Simulation summary

Mg2Pd6B (Fm-3m, cubic)
functional: PBEsol
V/N: 14.3 Å³/atom

Ge3Si4C3 (R3m), +3% uniaxial strain along [11-20]
functional: PBEsol
V/N: 15.0 Å³/atom

CuAgCdSiSe2Te2 (P1, triclinic)
functional: r2SCAN
V/N: 26.7 Å³/atom

orthorhombic CaZrO3 (Pnma, orthorhombic), under uniaxial strain of +1.6% in the [010] direction
functional: r2SCAN
V/N: 13.1 Å³/atom
measured: unstrained CaZrO3 (Pnma): volume = 12.87 Å³/atom (diffraction)

U4Ir4TlIn (P4/m, tetragonal), +2.25% (001) biaxial strain
functional: r2SCAN
remark: doubtful
V/N: 21.7 Å³/atom

Mg2V2O7 (P-1), -3% biaxial strain in the (001) plane
functional: PBEsol
V/N: 11.7 Å³/atom
measured: unstrained Mg2V2O7 (P-1): volume = 12.13 Å³/atom (diffraction)

TaNb2MoC4 (P1, triclinic), P1-type ordering
functional: r2SCAN
V/N: 11.0 Å³/atom

Mg2Cd3Se3Te2 (R3m, rhombohedral)
functional: PET-MAD-S 1.6+D3(BJ) (machine-learned potential)
V/N: 29.8 Å³/atom

Zn3STe2 (I212121, orthorhombic)
functional: PET-OMat-S (machine-learned potential)
V/N: 23.7 Å³/atom

CoPtGeSi3 (R3m, rhombohedral)
functional: HSE12+SOC
V/N: 14.4 Å³/atom

Fe2Ni (Immm)
functional: MACE-MPA-0 (machine-learned potential)
V/N: 11.5 Å³/atom

Au5Ni4 (C2/m, monoclinic), ferromagnetic configuration
functional: PBEsol
V/N: 14.1 Å³/atom

LuGa3 (Pm-3m)
functional: HISS
V/N: 18.2 Å³/atom
measured: volume = 18.11 Å³/atom (diffraction)

Mg4Sc6HfZr (I4/mmm, tetragonal)
functional: PET-MAD-S 1.6 (machine-learned potential)
V/N: 23.7 Å³/atom

AlSiGe2C3N (Pm, monoclinic)
functional: r2SCAN+D3(BJ)-ATM
V/N: 11.1 Å³/atom

LiGeBiTe3 (P3m1, trigonal)
functional: GAM
V/N: 33.8 Å³/atom